First-principles data

ZnYPTe in R-3m by rev-vdW-DF2 => calculated band gap 0.00 eV
intermetallic LiNbIrAl in P-42m, -0.8% biaxial strain in the (100) plane by r2SCAN+SOC => DOS within ~0.4 eV of EF 0.185 states/eV per atom
C28H24N2O4S4 in P-1, at 1.5 GPa by HSEsol => calculated direct band gap 1.781 eV
ordered Si₀.₅Ge₀.₂₅Sn₀.₂₅ in Pmm2, +4.5% biaxial strain in the (001) plane, other dimensions held by LDA => total energy per atom referenced to zero strain 44.85 meV atom⁻¹, avg. in-plane stress (+ = tension) 6.118 GPa
Al₂In₄NAs₅ in P3m1, -1% biaxial strain in the (0001) plane by PBEsol => total energy per atom referenced to zero strain 2.034 meV atom⁻¹, avg. in-plane stress (+ = tension) -1.322 GPa
Lu2Sc6SbAs7 in Imm2, +2% uniaxial strain along [010], other dimensions held by SG4 => total energy per atom referenced to zero strain 4.510 meV atom⁻¹, uniaxial stress σ (positive in tension) 3.562 GPa
C6N4 in P-43m by HSE06+D3(BJ) => shear sound speed (polycrystalline) 10.51 km/s, θD from the mean sound velocity 1850 K
T-phase FeBiO₃, +2.4% uniaxial strain along [110], other dimensions held by rev-vdW-DF2 => maximum local spin moment 3.685 μB, total energy per atom referenced to zero strain 4.563 meV atom⁻¹, uniaxial stress σ (positive in tension) 4.933 GPa; vs experiment: unstrained FeBiO3 (R3c): ordered moment 3.75 μB (for Fe)
SnTi₄C₂Se in P-6m2, at 5 GPa by SCAN => DOS within ~0.2 eV of EF 0.411 states/eV per atom
intermetallic VRe in P2₁/m by TPSS => DOS within ~0.2 eV of EF 0.580 states/eV per atom, mean magnitude of the group velocity on the Fermi surface 5.324 10⁵ m/s
ordered In₀.₇₅Al₀.₂₅As in Cm, P1 order with 46% unlike pairs by PBEsol => atomic volume 26.8 Å³/atom
lithium neptunium sulfide Li₃NpS₄ in Fmmm by LDA => DOS within ~0.4 eV of EF 0.641 states/eV per atom, spin polarization around the Fermi energy 99.61 %, maximum local spin moment 2.381 μB
Mo₂VSe₄Te₂ in P3m1 by TM => maximum local spin moment 0.969 μB
chalcopyrite MgSiP2 in I-42d, +1% uniaxial strain along [100] by PET-OMAD-S (machine-learned potential) => total energy per atom referenced to zero strain 0.473 meV atom⁻¹, uniaxial stress σ (positive in tension) 0.701 GPa
half-Heusler TiNiSn in F-43m by BLYP => compression modulus 122 GPa; vs experiment: bulk modulus 124.9 GPa
Cu2NbVO6 in R3, -4.5% uniaxial strain along [0001] by SevenNet-l3i5+D3(BJ) (machine-learned potential) => atomic volume 10.4 Å³/atom
C3H5NTe2 in P-1 by DD-r2SCANH => calculated band gap 3.50 eV
intermetallic CoFe₇ in Fm-3m by HSE06 => magnetic moment 2.88 μB per atom
tungsten vanadium sulfide WVS₄ in Cmm2, on the lattice of WMoS4 by r2SCAN+D3(BJ) => DOS within ~0.2 eV of EF 0.434 states/eV per atom
ruthenium nickel silicide RuNi₂Si₄ in R-3m by MACE-MPA-0 (machine-learned potential) => lowest zone-center optical phonon frequency (negative if imaginary) 103.3 cm-1
vanadium iron aluminum carbide V₃FeAl₂C₂ in P3m1 by PET-OMat-S (machine-learned potential) => lowest zone-center optical phonon frequency (negative if imaginary) 96.68 cm-1
Sn2PtS3Se3 in P3m1, +1.6% biaxial strain in the (0001) plane, other dimensions held by SCAN0 => calculated direct band gap 2.744 eV
strontium titanium iron oxide Sr₃TiFe₂O₉ in P4/mmm, -1.6% uniaxial strain along [110] by PBEsol => DOS within ~0.4 eV of EF 0.200 states/eV per atom, spin polarization around the Fermi energy -31.36 %, maximum local spin moment 2.663 μB, total energy per atom referenced to zero strain 2.627 meV atom⁻¹, uniaxial stress σ (positive in tension) -4.507 GPa
intermetallic SrCa₄Mg in P4/mmm by WC => DOS within ~0.2 eV of EF 1.102 states/eV per atom, isotropic shear modulus μ (Hill approximation) 6.84 GPa, VRH-averaged elastic modulus E 18.63 GPa, elastic tensor component C11 30.54 GPa, elastic tensor component C12 14.96 GPa, elastic tensor component C13 21.76 GPa